Calculated properties

Compound & Space group & System & Functional & Volume [Å³ per atom] & observed \\
\hline
Ba2BiNbO6 & P4/mmm & at 12 GPa & PET-MAD-S 1.6 (machine-learned potential) & 14.4 & - \\
MnCu5 & P2/m, no. 10 & uniaxially strained by +2.25% along [001] & MACE-MPA-0 (machine-learned potential) & 12.6 & - \\
FeCoW2O8 & P2 & +3% biaxial strain in the (001) plane & PBE & 11.6 & - \\
In3GaP4 & P-43m & +2.4% biaxial strain in the (111) plane & SevenNet-l3i5 (machine-learned potential) & 25.8 & - \\
beta-brass (CuZn) & Pm-3m, no. 221 & - & optB88-vdW & 12.8 & volume 12.77 Å³/atom (diffraction) \\
TaW2 & Fmmm, no. 69 & uniaxially strained by -1% along [100] & PBEsol & 16.2 & - \\
BiSbSeTe2 & R3m, no. 160 & P = 1.5 GPa & PBE+D3(BJ) & 29.7 & - \\
CdIn2Se4 & I-42m, no. 121 & - & RPBE & 31.8 & - \\
In2GaP3 & P3m1, no. 156 & - & PET-MAD-S 1.6 (machine-learned potential) & 23.9 & - \\
Li2TaNbO6 & R-3, no. 148 & - & PET-MAD-S 1.6 (machine-learned potential) & 10.6 & - \\
Ni4GeSi3 & R3, no. 146 & under biaxial strain of +0.5% in the (0001) plane & PBE & 12.0 & - \\
VTiCN & R3m & -1.2% uniaxial strain along [0001] & PET-OMAD-S (machine-learned potential) & 9.0 & - \\